tetragonal zirconium(IV) oxide
functional: MACE-MPA-0 (machine-learned potential)
volume per atom: 11.8 Å^3/atom
measured: volume 11.16 Å³/atom (diffraction)

LiZn, (111) film, about 14 Å thick, with Pd for the outermost Li
functional: r2SCAN
E_vac − EF: 4.62 eV

Hf3ZrAl12 (Amm2)
functional: r2SCAN
remark: doubtful
density of states within about 0.4 eV of the Fermi energy: 0.233 states/eV per atom

monoclinic ScInSi2O7 (#5), V_Si[0] defect, supercell size: 33 atoms
functional: PBE
net μ_spin per cell: 4 μ_B
highest spin magnetic moment among all atomic sites: 0.830 μ_B

monoclinic Ag3Cu3Sn2 (#6)
functional: PBEsol
formation energy from the elements: 0.03 eV/atom

Cr2CGe MAX phase (P63/mmc), neutral H interstitial, 32-atom cell, from the pure elements
functional: LAK
remark: doubtful: it includes the strain energy of another functional's geometry
E_f: 1.44 eV

trigonal InGaP2 (#156), V_P[0] defect (next to 3 Ga and 1 In), supercell size: 36 atoms
functional: HSE06
remark: doubtful
net μ_spin per cell: 1 μ_B

δ′-dititanium nitride
functional: revPBE
density of states within about 0.4 eV of the Fermi energy: 0.464 states/eV per atom

rhombohedral HgZnSSe (#160), V_Zn[0] defect (next to 4 S), relative to the pure elements, supercell of 48 atoms
functional: r2SCAN
remark: doubtful: it includes the strain energy of another functional's geometry
E_f: 3.49 eV

tetragonal Ba3Sc2O6 (#139)
functional: HSE06
calculated band-gap energy: 3.51 eV

L10 NiPt(110), d_slab = 17.1 Å
functional: PBEsol
surface energy γ: 2.47 J m⁻²

cubic Al3GaAs4 (#215)
functional: PBE
excess enthalpy over a mechanical mixture of F-43m AlAs and F-43m GaAs: 2.620 meV per atom

trigonal CoPdNi (#156), Mn_Ni defect, 25% Mn-doped
functional: r2SCAN
density of states within about 0.4 eV of the Fermi energy: 0.882 states/eV per atom
spin polarization near the Fermi level: -68.65 %
net μ_spin per cell: 14.95 μ_B
highest spin magnetic moment among all atomic sites: 3.787 μ_B

ScTaO4 (Cmmm)
functional: HSE03
calculated largest eigenvalue gap in the neighborhood of the Fermi level: 3.792 eV
calculated energy separation between the highest filled and lowest empty states: 3.792 eV

ilmenite lithium metaniobate(0001), d_slab = 18.9 Å
functional: LDA
remark: doubtful: it includes the strain energy of another functional's geometry
surface energy γ: 0.36 J m⁻²

trigonal InGaS2 (#164), two-dimensional (2D) nanosheet, 1-layer slab
functional: PBE+D3
remark: doubtful
ionization energy: 6.56 eV